| compound | space group | system | theory | remark | result | observed |
|---|---|---|---|---|---|---|
| Ge4RuP4 | P1 | -2.25% uniaxial strain along [100] | MACE-MPA-0+D3(BJ) (machine-learned potential) | - | volume 17.8 Å³/atom | - |
| Cd1 Pd2 Y3 | P4/mmm | - | SevenNet-0 (machine-learned potential) | - | bulk modulus 72 GPa | - |
| Ag1 Sb4 Sn5 | I4/mmm | - | PET-OMat-S (machine-learned potential) | - | elastic constant C44 7.06 GPa; Poisson's ratio (Hill average) 0.344 | - |
| Co1 Cs5 O2 Se1 | P4/mmm | - | evGW0@r2SCAN | - | calculated band gap 0.71 eV | - |
| Al3 As3 In2 Sb2 | Imm2 | - | GGA-PBEsol | - | lowest optical phonon at the zone centre (negative if imaginary) 33.31 cm⁻¹ | - |
| Br4 C1 | I4̄2m | - | evGW@r2SCAN | - | onset of strong absorption (10 per μm) 7.436 eV; reflectance at 589 nm 6.677 %; refractive index at 589 nm 1.697; extinction coefficient at 589 nm 0.000; refractive index at 193 nm 1.913; extinction coefficient at 193 nm 0.000 | Br4 C1 (monoclinic, C2/c): refractive index 1.713 (at 589 nm, middle principal value) |
| Co1 F3 K1 | P4/mmm | -0.75% uniaxial strain parallel to [001] | SevenNet-l3i5 (machine-learned potential) | - | volume 13.7 Å³/atom | unstrained Co1 F3 K1 (Pm-3m): volume 13.49 Å³/atom (diffraction) |
| In1 K1 O2 | R3̄m | - | LDA | without LO-TO splitting | top optical phonon 524 cm-1 | - |
| As2 Ga7 N2 P3 | R3m | - | r²SCAN | - | volume 18.3 Å³/atom | - |
| In2 N4 Sn1 Zn1 | Pm | - | LDA | - | energy of formation -0.19 eV/atom | - |
| Zr2VW3 | P4/mmm | - | HSE | - | volume 17.2 Å³/atom | - |
| ZnGa2Se4 | Fd-3m | -4.5% uniaxial strain along [110] | N12 | - | volume 21.1 Å³/atom | - |
| C2 Ga2 Nb1 Zr3 | P3̄m1 | P3̄m1-ordered, unlike-pair fraction 0% | r²SCAN | - | density 6.731 g/cm³; mean distance to the nearest neighbour 2.433 Å; lattice constant a 3.287 Å; lattice constant c 27.94 Å | - |
| Cs1 I3 In1 | R3̄ | -0.75% equibiaxial strain in (0001) | vdW-DF-C09 | - | calculated band gap 0.00 eV | - |
| As3 Hf1 Sc2 | I4/mmm | - | PET-OMat-S (machine-learned potential) | - | elastic constant C44 39.33 GPa; Poisson's ratio (Hill average) 0.254; longitudinal speed of sound in a polycrystal 5.079 km/s; transverse speed of sound in a polycrystal 2.917 km/s; elastic Debye temperature 353.5 K | - |
| C18H4Cl4As4S4 | P-1 | at 2 GPa | r2SCAN+D3(BJ) | - | lowest optical phonon at the zone centre (negative if imaginary) 45.04 cm⁻¹ | - |
| Ba2 La1 O6 Ru1 | R3̄ | +0.8% uniaxial strain parallel to [11̄00] | vdW-DF2 | - | net moment 0.30 μB/atom | - |
| Au2 B2 Sr1 | Fddd | at the lattice parameters of SrIr₂B₂ | vdW-DF3-opt2 | - | calculated band gap 0.00 eV | - |
| C1 Cr4 O1 Zn2 | P3̄m1 | - | BLYP | not the ground state; doubtful | density of states within about 0.2 eV of the Fermi level 0.959 states/eV per atom | - |
| Au1 Cl4 Ga1 | I4̄ | - | PET-MAD-S 1.6 (machine-learned potential) | doubtful: it relaxed to a cell whose proportions differ from the given one's by over 8%; without LO-TO splitting | top optical phonon 360 cm-1 | - |
| Cl6 I1 N1 | P4̄2₁m | - | HSE06+D3 | - | volume 30.7 Å³/atom | - |
| As2 Be1 | C2/c | +1.6% biaxial strain in (001), no Poisson relaxation | HSE | - | mean distance to the nearest neighbour 2.254 Å; shortest distance from As to its first shell of neighbours 2.225 Å; longest distance from As to its first shell of neighbours 2.450 Å | - |
| Ga1 Nb1 O4 | C2/m | +4.5% equibiaxial strain in (001) | r²SCAN | - | lattice constant a 13.08 Å; lattice constant b 3.967 Å; lattice constant c 6.463 Å; density 4.735 g/cm³; mean distance to the nearest neighbour 1.898 Å; shortest distance from Nb to its first shell of neighbours 1.802 Å | Ga1 Nb1 O4 (C2/m): a = 12.66, b = 3.792, c = 6.615 Å (diffraction, on the paper's own axes) |
| CH₃N₃O₂S | P1̄ | +2% uniaxial strain parallel to [001] | vdW-DF3-opt1 | - | calculated smallest direct gap 4.378 eV | - |